First-principles data

1. In₂GaN₃ (Cm), (20-1)-oriented surface: r²SCAN (remark: may be polar) surface energy γ 1.81 J m-2
2. Cs₂Y₂OF₆ (Immm): HSE atomic volume 20.9 Å3/atom
3. BaCdSiSe₄ (I222): HSE calculated minimum vertical gap between the valence and conduction bands 2.94 eV, calculated band gap including spin-orbit coupling 2.83 eV
4. CaFe₄B₄ (P4₂/n): r²SCAN atomic volume 10.6 Å3/atom
5. Zr10IrVO24 (P1): r²SCAN+U formation enthalpy -3.42 eV atom⁻¹
6. Ag2MnTeO6 (P-31c): r²SCAN+U+rVV10 incompressibility 124 GPa
7. CaAg₁₆In₁₅Se₁₆S₁₅At (P1): HSEsol atomic volume 26.0 Å3/atom
8. Zr₃₀In₅CBi₁₈ (P-31m): r²SCAN formation enthalpy -0.47 eV atom⁻¹
9. Ag4Hg4V3O12(AsO4) (C2): the study of doping limits (r²SCAN, against HSE06's band edges) n-type dopability limit below the conduction-band minimum (CBM) 1.08 eV, p-type doping limit above the VBM 0.84 eV, doping limit (lesser of n-type and p-type) 0.84 eV
10. B-type Nd2O3 (C2/m): r²SCAN+U (remark: 4f levels left out) calculated minimum vertical gap between the valence and conduction bands 4.24 eV; vs measured: Nd2O3 (Ia-3): optical gap 4.8 eV (give or take 0.1, at an unstated temperature, by spectroscopic ellipsometry, on an epitaxial film)
11. Sr₂MgHfO₅ (Ima2): HSEsol total magnetic moment per atom 0.00 Bohr magnetons per atom
12. Ta2W2C3 (I4/mmm), dilute O solute: r²SCAN heat of solution of oxygen on the carbon sublattice -2.44 eV, solution energy of O on the C site at saturation 1.48 eV, relaxation volume of O on the C site 0.2 Å³
13. FeCoAl₂ (I4/mmm), (111)-oriented surface: r²SCAN work function 4.25 eV
14. K₂Ba₃Zr₂Nb₁₄O₂₃F₂ (I4/mmm): r²SCAN formation enthalpy -2.75 eV atom⁻¹
15. Na₂HgSe₂ (C2/m): HSE calculated minimum vertical gap between the valence and conduction bands 2.65 eV, calculated band gap including spin-orbit coupling 2.53 eV
16. SrNi₃In₂ (P6/mmm), (11-20)-oriented surface, NSP calculation: r²SCAN surface energy γ 1.14 J m-2